Simulation summary

monoclinic ordered Ge₁.₅Si₁.₅C (Pm, #6) by GFN1-xTB (tight binding) → cell volume per atom 18.0 A^3/atom
Ca3ScTi2O9 (P-3m1) by r2SCAN meta-GGA → cell volume per atom 12.1 A^3/atom
monoclinic ordered Hf₁.₇₅Ti₁.₂₅N₄ (Pm, #6) by DFT (PBEsol) → cell volume per atom 11.0 A^3/atom
tetragonal Al₂GaPbPt₁₂ (I4/mmm, #139) by revTPSS → cell volume per atom 15.1 A^3/atom
tetragonal CuSb₂Sn (I4̄2d, #122) by DFT (PBEsol) → cell volume per atom 29.0 A^3/atom
monoclinic AuPt₂Zn₆ (C2/m, #12) by PET-MAD-S 1.6 (machine-learned potential) → cell volume per atom 14.5 A^3/atom
rhombohedral ordered Pd₄Ga₃Sn₀.₅Ge₀.₅ (R3, #146) by r2SCAN meta-GGA → cell volume per atom 15.3 A^3/atom
CdIn7Sn (Fmm2) by SevenNet-0 (machine-learned potential) → cell volume per atom 27.4 A^3/atom
rocksalt vanadium mononitride (Fm3̄m, #225) by DFT (PBEsol) → cell volume per atom 8.5 A^3/atom; vs experiment: volume = 8.82 Å³/atom (293 K, diffraction)
cubic NiPtScSn (F4̄3m, #216) by DFT (PBEsol) → cell volume per atom 16.2 A^3/atom
tetragonal FeGeMn₂N (I4/mcm, #140) by DFT (PBEsol) → cell volume per atom 10.1 A^3/atom
NbPd (P4/mmm) by DFT (PBEsol) → cell volume per atom 15.7 A^3/atom